Compound; Symmetry; Case; Theory; Remark; Computed band gap [eV]; experimental value
rhombohedral CB4Cl6O; No. 160; P = 1 GPa; B1WC; -; 5.30; -
monoclinic Zn2MgK3P3O12; No. 5; cell parameters taken from K3MgZn2As3O12; GGA-PBEsol; -; 4.04; -
trigonal ordered SbGaS0.5Se2.5; No. 164; ε_[11-20] = -0.5%, uniaxial; r2SCAN+D3(BJ); -; 0.00; -
triclinic ordered Mg0.75Hg0.25TiN2; No. 1; -; HSE; -; 2.78; -
spinel CdAl2O4; Fd-3m; at 4 GPa; GW (G₀W₀@PBE); -; 4.91; -
Sr2CaRuO6; I4/m; -1.6% biaxial strain in the (001) plane; HSE; doubtful; 0.68; -
cubic SiO2; No. 227; -; r²SCAN; -; 6.04; SiO2 (P3221): optical gap 8.5 eV (the onset of absorption, not the exciton's peak, at 80 K, by optical absorption, on a single crystal)
orthorhombic ordered Sr0.5Ca1.5VO4; No. 38; -; HSE; -; 0.00; -
rhombohedral ZrMnY2S6; No. 146; uud spin arrangement; GAM; -; 1.91; -
tetragonal C3H9In; No. 86; P = 3 GPa; vdW-DF-cx; -; 3.80; -
monoclinic PbBeMgSiAs4; No. 5; -; r²SCAN; -; 0.35; -
rhombohedral Al3CuPt3; No. 160; -; GGA-PBEsol; -; 0.00; -
Ir2Pt3Ni2; R3m; on the lattice of Co2Pt3Ni2; GGA-PBEsol; -; 0.00; -
rhombohedral Y2LaB6; No. 166; -; GGA-PBEsol; -; 0.00; -
monoclinic ordered In2S1.5SeTe0.5; No. 8; -; rev-vdW-DF2; -; 0.00; -
monoclinic Cu2Ni4Co; No. 12; -; HSE12s; -; 0.00; -
orthorhombic SnCdSb2; No. 38; -; HSE; -; 0.00; -
orthorhombic Al2GaPAs2; No. 44; under biaxial strain of -2% in the (100) plane; PBE0@PBE; -; 2.45; -
tetragonal MnRuSr2O6; No. 124; -; GGA-PBEsol; -; 0.00; -
trigonal In2CuPd3; No. 156; -; HISS; -; 0.00; -
rhombohedral GdRbTe2; No. 166; cell parameters taken from RbCeTe2; LDA+U+SOC; -; 0.82; -
tetragonal CoHf8; No. 139; -; PBEsol+DMFT; -; 0.00; -
monoclinic Cu5Ni2Co; No. 12; -; SCAN; -; 0.00; -
orthorhombic ZrSrSe3; No. 62; ε_[001] = -0.5%, uniaxial; GGA-PBEsol; -; 0.19; -
tetragonal ordered ScZr0.5Ti0.5Co2; No. 123; under biaxial strain of +1.2% in the (100) plane; BEEF-vdW; -; 0.00; -
orthorhombic GaHg2NaS4; No. 42; -; HSE; -; 1.80; -
trigonal Ac2O3; No. 164; under biaxial strain of -1% in the (0001) plane; HSEsol; -; 4.80; -
orthorhombic W3In2O12; No. 60; under biaxial strain of +1.5% in the (001) plane; DD-RSH-CAM; -; 8.55; -
Sr2CdO3; I4/mmm; -; HSE; -; 2.79; -
h-BN; No. 194; -4.5% biaxial strain parallel to (0001), zero out-of-plane strain; HSE06@PBE; -; 5.25; unstrained BN (hexagonal, P63/mmc): band gap 6.4 eV (approximate)
wurtzite CdS; No. 186; +3% [0001]/[11-20] shear strain; HSE; -; 2.16; unstrained CdS (wurtzite, P63mc): band gap 2.42 eV (at Γ)
hexagonal ReTe2; No. 187; -; rev-vdW-DF2+SOC; -; 0.00; -